Calculated properties

1. Cd3PbSTe3 in P3m1, in the Cd3HgSTe3 lattice: PET-OMat-S+D3(BJ) (machine-learned potential) (remark: without LO-TO splitting) highest-frequency Γ mode without LO–TO splitting 272 cm⁻¹
2. PtLiAgSb in F-43m: DFT-HSE06 (remark: without LO-TO splitting) highest-frequency Γ mode without LO–TO splitting 295 cm⁻¹
3. BaAl2Ge2O8 in P-3: rigid-ion Morse (force field) (remark: without LO-TO splitting) highest-frequency Γ mode without LO–TO splitting 968 cm⁻¹
4. KIF2 in P63/mmc: HSEsol (remark: without LO-TO splitting) highest-frequency Γ mode without LO–TO splitting 489 cm⁻¹
5. NiPd4Al5 in P4/mmm: DFT-PBEsol (remark: without LO-TO splitting) highest-frequency Γ mode without LO–TO splitting 365 cm⁻¹
6. Mg2GaSi in Amm2, -2.25% strain along the [100] axis, no transverse cell relaxation: DFT-r2SCAN (remark: without LO-TO splitting) highest-frequency Γ mode without LO–TO splitting 356 cm⁻¹
7. Zr2Se in P-3m1: GFN1-xTB (tight binding) (remark: without LO-TO splitting) highest-frequency Γ mode without LO–TO splitting 151 cm⁻¹
8. Co2Ni3Ag in P4/mmm, under biaxial strain of +1.5% in the (001) plane: DFT-r2SCAN (remark: without LO-TO splitting) highest-frequency Γ mode without LO–TO splitting 268 cm⁻¹
9. Ca2ZnNSb in P4/mmm: DFT-HSE06 (remark: without LO-TO splitting) highest-frequency Γ mode without LO–TO splitting 486 cm⁻¹
10. Na3VS2Se2 in Fmm2: DFT-r2SCAN (remark: without LO-TO splitting) highest-frequency Γ mode without LO–TO splitting 482 cm⁻¹
11. Ag2AuIn in P4/mmm: PET-OMAD-S (machine-learned potential) (remark: without LO-TO splitting) highest-frequency Γ mode without LO–TO splitting 151 cm⁻¹
12. Cd2HgSeTe2 in Cm: PET-OMat-S (machine-learned potential) (remark: without LO-TO splitting) highest-frequency Γ mode without LO–TO splitting 162 cm⁻¹
13. AlGaTe3 in Cc, under biaxial strain of -1% in the (100) plane: DFT-HSE06 (remark: without LO-TO splitting) highest-frequency Γ mode without LO–TO splitting 345 cm⁻¹
14. TlGaAl3As5 in Imm2: DFT-PBEsol (remark: without LO-TO splitting) highest-frequency Γ mode without LO–TO splitting 370 cm⁻¹
15. Ca2Au2PSb in P3m1, at 2 GPa: DFT-HSE06 (remark: without LO-TO splitting) highest-frequency Γ mode without LO–TO splitting 233 cm⁻¹
16. Bi2O2Se (bismuth oxyselenide) in I4/mmm: DFT-r2SCAN (remark: without LO-TO splitting) highest-frequency Γ mode without LO–TO splitting 434 cm⁻¹
17. Pd5ZnAs in P4/mmm, in the Pd5ZnP lattice: DFT-r2SCAN (remark: without LO-TO splitting) highest-frequency Γ mode without LO–TO splitting 264 cm⁻¹
18. NiSi2 (nickel disilicide) in Pnnm: MACE-MPA-0 (machine-learned potential) (remark: without LO-TO splitting) highest-frequency Γ mode without LO–TO splitting 350 cm⁻¹
19. Cs3RbLi2P2 in Pm, under uniaxial strain of -3% in the [100] direction: DFT-r2SCAN (remark: without LO-TO splitting) highest-frequency Γ mode without LO–TO splitting 513 cm⁻¹
20. C3S2 in Cmce, at 2 GPa: rVV10 (remark: without LO-TO splitting) highest-frequency Γ mode without LO–TO splitting 2126 cm⁻¹
21. Fe2PtPd in P4/mmm, under biaxial strain of +2.4% in the (001) plane: EAM (force field) (remark: without LO-TO splitting) highest-frequency Γ mode without LO–TO splitting 253 cm⁻¹
22. MgTe in F-43m: DFT-r2SCAN (remark: without LO-TO splitting) highest-frequency Γ mode without LO–TO splitting 238 cm⁻¹ [experimental value: MgTe (phase not stated): zone-centre TO phonon = 235 cm⁻¹ (300 K, Raman spectroscopy)]
23. SrCdAgSn2 in I-4m2: DFT-PBEsol (remark: without LO-TO splitting) highest-frequency Γ mode without LO–TO splitting 182 cm⁻¹
24. CrNi4 in I4/m: DFT-PBEsol (remark: without LO-TO splitting) highest-frequency Γ mode without LO–TO splitting 292 cm⁻¹
25. In3SbTe2 (IST) in Immm, under 2 GPa pressure: DFT-PBEsol (remark: without LO-TO splitting) highest-frequency Γ mode without LO–TO splitting 140 cm⁻¹
26. Al8P4As3Sb in P3m1, under uniaxial strain of -0.75% in the [11-20] direction: SevenNet-0 (machine-learned potential) (remark: without LO-TO splitting) highest-frequency Γ mode without LO–TO splitting 413 cm⁻¹
27. D022 VPd3 in I4/mmm, -1% biaxial strain in the (001) plane: DFT-r2SCAN (remark: without LO-TO splitting) highest-frequency Γ mode without LO–TO splitting 223 cm⁻¹
28. delafossite LaCuO2, under biaxial strain of -2.4% in the (0001) plane: DFT-HSE06 (remark: without LO-TO splitting) highest-frequency Γ mode without LO–TO splitting 648 cm⁻¹ [experimental value: unstrained LaCuO2 (3-layer polytype, R-3m): highest zone-centre phonon = 652 cm⁻¹ (powder, Raman)]
29. CrNi3S4 in P-43m: DFT-PBEsol (remark: without LO-TO splitting) highest-frequency Γ mode without LO–TO splitting 465 cm⁻¹
30. GdRu2 in Fd-3m: MACE-MPA-0 (machine-learned potential) (remark: not the ground state; without LO-TO splitting) highest-frequency Γ mode without LO–TO splitting 243 cm⁻¹
31. Sr5Sb2OTe in P4/mmm, in the Ba5Sb2OTe lattice: SevenNet-0 (machine-learned potential) (remark: without LO-TO splitting) highest-frequency Γ mode without LO–TO splitting 193 cm⁻¹
32. Rb2Zn2OSe2 in C2/m, under uniaxial strain of -2% in the [100] direction: DFT-PBEsol (remark: without LO-TO splitting) highest-frequency Γ mode without LO–TO splitting 661 cm⁻¹